First-principles data

| Formula | Symmetry | System | Method | Remark | Volume [Å³/atom] | expt. |
|---|---|---|---|---|---|---|
| SrRhP | P-6m2 | - | PBEsol | - | 20.9 | - |
| CsS2Sc | P63/mmc | -4.5% uniaxial strain along [1-100] | vdW-DF3-opt2 | - | 24.6 | - |
| Pt4AlGa3Ge4 | P-43m | - | PBEsol | - | 17.5 | - |
| MgPb2Se5Sn2 | R3m | - | PET-OMat-S (machine-learned potential) | - | 27.3 | - |
| CeCoGe3 | I4mm | - | HSE06 | - | 17.4 | volume 18.34 Å³/atom (diffraction) |
| ordered Cs0.5Na0.5LaO2 | P-6m2 | - | PET-OMat-S+D3(BJ) (machine-learned potential) | - | 18.6 | - |
| C2SiTi | R3m | -0.5% uniaxial strain along [0001] | PBEsol | - | 11.5 | - |
| Co3TaTi4 | P4/mmm | -0.8% uniaxial strain along [110] | r2SCAN | - | 14.0 | - |
| IrLu | P63/mmc | +2.4% uniaxial strain along [0001] | r2SCAN | - | 21.5 | unstrained IrLu (Pm-3m): volume 18.46 Å³/atom (diffraction) |
| I2O | I41/amd | - | LDA | doubtful | 24.6 | - |
| Cu2GeSTe3Zn | Cm | +1.2% uniaxial strain along [010] | PET-OMAD-S (machine-learned potential) | - | 24.5 | - |
| Rh2Ta | Cmmm | - | r2SCAN | - | 14.9 | - |